Calculations on a Cd(Ta) center in gamma-Ba4Ta2O9 [P63/m, no. 176] (1 in 4) with DFT-r2SCAN yield a M_tot per cell of 3 μB and a highest spin moment of any atom of 0.613 μB. With r²SCAN+D3(BJ)-ATM, we obtain for AgPdZnSi2 [C2, no. 5] a cell volume per atom of 16.6 Å³ per atom. Calculations on Sc2S3 [R-3] with DFT-HSE06 yield a calculated largest gap near EF of 2.462 eV and a calculated highest occupied to lowest unoccupied eigenvalue gap of 2.462 eV. As measured, Sc2S3 (Fddd) has an optical gap of 2.53 eV (at an unstated temperature, by diffuse reflectance, on a powder). Calculations on a V(Al)^{0} center in TiRu4NiAl2 [R-3m, no. 166] (32-atom cell) with HISS yield a density of states within about 0.4 eV of the Fermi energy of 0.557 states/eV per atom. With DFT-r2SCAN, we obtain for the (001) surface of MnCo8 [I4/mmm] (3.5 Å film) a work function Φ of 4.35 eV. Calculations on Co4Al5Si (010) [C2/m, no. 12] (5.9 Å film) with DFT-r2SCAN yield a density of states within about 0.2 eV of the Fermi energy of 0.683 states/eV per atom. With DFT-r2SCAN, we obtain for Pb4SnSeTe4 [I4mm, no. 107] a cell parameter a of 4.557 angstrom and a unit-cell parameter c of 32.42 angstrom. Calculations on a V(Ag)^{0} center in Nb3Mo3AgAl [R3, no. 146] (32-atom cell) with v2-sregTM yield a density of states within about 0.4 eV of the Fermi energy of 1.000 states/eV per atom. With v2-sregTM, we obtain for CoPt2 [I4/mmm, no. 139] a net magnetic moment μ of 0.86 μ_B/atom. With r²SCAN+D3(BJ), we obtain for Ca3Ga2P4 [C2/c] an electron band mass of 0.42 m0. With PET-MAD-S 1.6 (machine-learned potential), we obtain for HfTi2TaN4 [P3m1, no. 156] a K0 of 247 GPa. Calculations on the (010) surface of Sr2UCu2S5 [C2/m] (7.8 Å film) with DFT-PBEsol yield a CBM depth below vacuum of 3.76 eV. Calculations on a V(N)^{0} center (next to 2 Al and 3 Mg) in Mg3InAlN4 [Cc, no. 9] (36-atom cell) with DFT-HSE06 yield a calculated largest gap near EF of 1.965 eV and a calculated highest occupied to lowest unoccupied eigenvalue gap of 0.000 eV. Calculations on a Br(O) center (site 1 of 3) in YCrO4F [C2/m, no. 12] (1 in 16) with r²SCAN+rVV10 yield a M_tot per cell of 1 μB and a highest spin moment of any atom of 0.781 μB. Calculations on a neutral Se vacancy (site 1 of 5) in Zr2Sn3S5Se5 [P3m1] (45-atom cell, from the pure elements) with r²SCAN+rVV10 yield an E_form of 1.59 eV. With HSE12, we obtain for La4GeAs2 [I-42d, no. 122] a density of states within about 0.4 eV of the Fermi energy of 0.683 states/eV per atom. With DFT-HSE06, we obtain for UWC2 (010) [Pnma, no. 62] (8.0 Å film) a work function Φ of 3.29 eV. With DFT-r2SCAN, we obtain for a neutral Ir vacancy in Fr4IrO4 [C2/m] (36-atom cell, from the pure elements) (remark: not the ground state; doubtful) an E_form of 6.25 eV. With MS-B86bl, we obtain for InTeS (010) [P21/c, no. 14] (10.4 Å film) an ionization energy of 5.43 eV. Calculations on In3Al2P4As [C2, no. 5] with DFT-r2SCAN yield a cell volume per atom of 23.9 Å³ per atom. With DFT-HSE06, we obtain for PtPdNi2Ge4 [Pm, no. 6] a density of states within about 0.4 eV of the Fermi energy of 0.223 states/eV per atom. Calculations on NaYTl2Cl6 (11-20) [R-3, no. 148] (11.3 Å film) with DFT-HSE06 yield an ionization energy of 7.54 eV. Calculations on a v(C)^{0} center (next to 3 Ta and 3 Ti) in VTiTaC3 [P3m1, no. 156] (24-atom cell) with TM yield a density of states within about 0.4 eV of the Fermi energy of 0.402 states/eV per atom. With DD-r²SCANH, we obtain for a v(Br)^{0} center (1-fold site) in VS2N3Br2 [P-1, no. 2] (32-atom cell) a M_tot per cell of 1 μB and a highest spin moment of any atom of 1.184 μB. Calculations on a nanosheet of Sb6S3Se2Te4 [Cm, no. 8] (1 layer) with rVV10 (remark: doubtful) yield an ionization energy of 5.31 eV. Calculations on a Te(Se)^{0} center (site 2 of 2) in Cu3Ga3Se2Te4 [Cc, no. 9] (24-atom cell, from the pure elements) with SevenNet-l3i5 (machine-learned potential) yield an E_form of 0.37 eV. Calculations on a V(Ru)^{0} center in RuOsSe4 [P2/m, no. 10] (24-atom cell, from the pure elements) with DFT-HSE06 (remark: doubtful: it includes the strain energy of another functional's geometry) yield an E_form of 3.25 eV. Calculations on Co substituting for Fe in Hf2FeIn [P4/mmm] (25% Co) with WC (remark: doubtful) yield a M_tot per cell of 1.313 μB. Calculations on ReMoB4 [Cm, no. 8] with DFT (LDA) yield a calculated band gap of 0.00 eV. Calculations on Rb2RuCl5Br (100) [I4mm, no. 107] (3.5 Å film) with DFT-PBEsol yield a density of states within about 0.2 eV of the Fermi energy of 0.837 states/eV per atom, a spin polarization P close to the Fermi level of -100 % and a highest spin moment of any atom of 1.320 μB. With WC, we obtain for the (100) face of stannous sulfide (SnS) [I4/m, no. 87] (11.1 Å film) an ionization energy of 5.07 eV. Experiment gives SnS (Pnma) an ionisation energy of 4.71 eV (single crystal, (100) face, XPS valence band edge and secondary electron cutoff). Calculations on a v(V)^{0} center in V2RhPt [Cmmm, no. 65] (32-atom cell, from the pure elements) with DFT-r2SCAN yield an E_form of 2.56 eV.